| compound | space group | theory | cell volume per atom [A^3/atom] | measured |
|---|---|---|---|---|
| Pt$_5$La | P6/mmm, #191 | PET-OMAD-S (machine-learned potential) | 18.4 | volume = 18.42 Å³/atom (diffraction) |
| layered RhLiO$_2$ | - | PET-OMAD-S (machine-learned potential) | 9.3 | - |
| CuLi$_2$Sb | P6$_3$/mmc, #194 | optB88-vdW | 18.7 | - |
| ordered Sc$_{0.5}$In$_{0.5}$N | P4/mmm, #123 | DFT (PBEsol) | 11.9 | - |